Computed values

Task: estimate the r²SCAN0 result for GdTaO4 in P2/c (+1% biaxial strain in the (001) plane).
Answer: largest single-site spin moment (m_max) 6.960 Bohr magnetons, energy relative to the unstrained structure 2.177 meV atom⁻¹ and average in-plane stress (tensile positive) 2.733 GPa

Q: What does r²SCAN+rVV10 give for Ba2OsBiO6 in R-3 (at 3 GPa) (remark: not the ground state)?
A: The largest single-site spin moment (m_max) is 1.609 Bohr magnetons.

Task: estimate the LDA result for chalcopyrite AgFeSe2.
Answer: largest single-site spin moment (m_max) 3.239 Bohr magnetons

Q: What does HSE give for pyrochlore Lu2V2O7 (-2.4% uniaxial strain parallel to [110])?
A: The largest single-site spin moment (m_max) is 0.874 Bohr magnetons, the energy relative to the unstrained structure is 5.427 meV atom⁻¹ and the uniaxial stress (+ tensile, − compressive) is -6.717 GPa.
Experimentally, unstrained Lu2V2O7 (Fd-3m) has an ordered moment of 0.95 μB (powder, for V, 5 K, SQUID saturation moment per V).

Q: What does r²SCAN give for Rb2VF4 in I4/mmm?
A: The largest single-site spin moment (m_max) is 2.413 Bohr magnetons.

Task: estimate the r²SCAN+D3(BJ)-ATM result for La6IrO12 in R-3 (+0.8% uniaxial strain parallel to [0001]).
Answer: largest single-site spin moment (m_max) 1.398 Bohr magnetons, energy relative to the unstrained structure 0.499 meV atom⁻¹ and uniaxial stress (+ tensile, − compressive) 1.242 GPa

Q: What does CAM-B3LYP give for Sr2CrNbO6 in C2/m (+1% uniaxial strain parallel to [010]) (remark: not the ground state)?
A: The largest single-site spin moment (m_max) is 2.569 Bohr magnetons, the energy relative to the unstrained structure is 1.049 meV atom⁻¹ and the uniaxial stress (+ tensile, − compressive) is 2.737 GPa.

Task: estimate the GGA-PBEsol result for LiLu2RuO6 in P21/c (-2.4% uniaxial strain along [010]).
Answer: largest single-site spin moment (m_max) 1.621 Bohr magnetons, energy relative to the unstrained structure 3.299 meV atom⁻¹ and uniaxial stress (+ tensile, − compressive) -4.077 GPa

Task: estimate the GGA-PBEsol result for Na3TiCo2O6 in C2/m.
Answer: largest single-site spin moment (m_max) 0.396 Bohr magnetons

Task: estimate the SCAN result for KRuF6 in P312.
Answer: largest single-site spin moment (m_max) 2.187 Bohr magnetons

Q: What does HSE give for FeSbO4 in Cmmm?
A: The largest single-site spin moment (m_max) is 4.214 Bohr magnetons.

Q: What does HSE give for Cu2InFeSe4 in I-42m?
A: The largest single-site spin moment (m_max) is 3.888 Bohr magnetons.

Task: estimate the DD-RSH-CAM result for Sc3VO4Br4 in Fmm2 (at a pressure of 1.5 GPa).
Answer: largest single-site spin moment (m_max) 1.695 Bohr magnetons

Task: estimate the r²SCAN result for CoFeO3 in R3c (constrained to the TiFeO3 lattice).
Answer: largest single-site spin moment (m_max) 3.904 Bohr magnetons

Q: What does PBE0 give for YCrF6 in R-3?
A: The largest single-site spin moment (m_max) is 2.577 Bohr magnetons.

Q: What does rVV10 give for LiReCl6 in C2/m (remark: doubtful)?
A: The largest single-site spin moment (m_max) is 1.315 Bohr magnetons.